DFT results

1. fcc elemental silver: SevenNet-0 (machine-learned potential) atomic volume 18 Å3/atom; vs expt.: volume = 16.87 Å³/atom (diffraction)
2. ZrHfP2Cl2, sheet: HSE06 (remark: doubtful) ionization potential (IP) 7.2 eV
3. hexagonal rhodium monotelluride (RhTe) [P6_3/mmc]: PET-OMAD-S (machine-learned potential) atomic volume 20 Å3/atom; vs expt.: volume = 19.51 Å³/atom (diffraction)
4. trigonal Cd1 Pb1 Se1 Te1 [P3m1]: r2SCAN orientationally averaged effective hole mass (harmonic average) 0.519 m0
5. trigonal Al5 Ga1 P6 [P31m], -0.8% (0001) biaxial strain: GFN1-xTB (tight binding) softest optical mode frequency at q = 0 (negative if unstable) 87.00 cm^-1
6. Mo1 S4 W1, sheet: PBE calculated band gap 1.7 eV
7. tetragonal sodium bismuth disulfide (NaBiS2) [P4/mmm], at 4 GPa: LDA atomic volume 21 Å3/atom
8. CuInF4 [Cmmm], +5.4% shear strain between [010] and [100]: SevenNet-0 (machine-learned potential) ΔE vs. the undeformed cell 0.496 meV/atom, σ_shear 0.296 GPa